Simulation summary

Task: estimate the DFT code (PBE) result for the Σ5(210) grain boundary in vanadium with segregated hafnium.
Answer: grain boundary energy 0.562 J/m2, grain-boundary segregation energy E_seg -0.770 eV per solute, GB embrittlement potency 0.231 eV per solute and segregation energy of the most weakly bound solute -0.770 eV

Task: estimate the r2SCAN+rVV10 result for the (111) surface of ScRh3B (space group Pm-3m).
Answer: surface energy γ 2.61 J/m2

Q: What does DFT-r2SCAN give for the (114) surface of TbBe2Si2 (space group I4/mmm)?
A: The surface energy γ is 0.98 J/m2.

Q: What does HSE06+D3 give for Zn2ZrTiN4 (space group No. 7)?
A: The formation energy is -1.03 eV/atom.

Q: What does DFT (LDA) give for a hydrogen interstitial in LaNiGe2Si (space group No. 107)?
A: The interstitial hydrogen binding energy is -0.47 eV, the ΔV_rel(H_i) is 3.2 Å3 and the M_tot(host cell + one H atom) − M_tot(host cell) is 0.00 Bohr magnetons.

Q: What does DFT-r2SCAN give for LiMgTa4O12 (space group Pmmm)?
A: The formation energy is -2.91 eV/atom.

Task: estimate the DFT code (PBEsol) result for Cu: the Cu(111) surface with 1 Cu, 2 O and 1 S added, structure 4197ae.
Answer: net change in energy since the start -0.84 eV

Q: What does r2SCAN+rVV10 give for a (0001)-oriented CdI2-type MgI2 surface?
A: The IP is 6.71 eV.

Task: estimate the DFT-HSE06 result for K2NiF4-type Ba2SnO4.
Answer: computed minimum direct band gap 4.82 eV

Q: What does the learned potential PET-MAD, at its own relaxed structure and not DFT's give for Ti2Hg2O (space group No. 164)?
A: The MLIP-relaxed volume is 15.88 Å3/atom, the MLIP formation energy (MLIP-relaxed structures) is -1.108 eV/atom and the formation energy with respect to competing phases, with relaxations and energies from the same ML interatomic potential is 85 meV/atom.

Q: What does DFT-r2SCAN give for GdNi4Au (space group No. 216)?
A: The crystallographic density Dx is 11.64 g/cm³, the E_hull (compound itself excluded from the hull) is 36 meV/atom, the cohesion energy is 4.66 eV/atom and the electronic DOS g(EF) is 0.79 per eV per atom.

Q: What does DFT-r2SCAN give for CaAgP3O9 (space group No. 2)?
A: The average volume per atom is 12.7 Å3/atom.

Q: What does DFT-r2SCAN give for RbNbO3 (space group R3m)?
A: The average volume per atom is 13.7 Å3/atom.
When RbNbO3 (P-1) is measured, the volume is 17.27 Å³/atom (diffraction).

Q: What does r2SCAN+rVV10 give for BaSeS (space group No. 9)?
A: The formation energy is -1.64 eV/atom.

Task: estimate the VASP (PBEsol with hybrid band edges) result for GaAs grown in a hydrogen ambient (10^−3.5 bar, 1000 °C, anion share 0.5) with Be at a doping level of 10^18 cm⁻³ and given a post-growth anneal at 350 °C.
Answer: log10 of the p-type carrier density in 1/cm³ 17.96, thermal ionisation energy of the acceptor 0.0202 eV, compensating charge density (log10 of the value in cm⁻³) 15.43 and supersaturation expressed as a chemical potential difference -1.18 eV

Task: estimate the r2SCAN+rVV10 result for ArTl2ThN2 (space group R-3m).
Answer: formation energy -0.60 eV/atom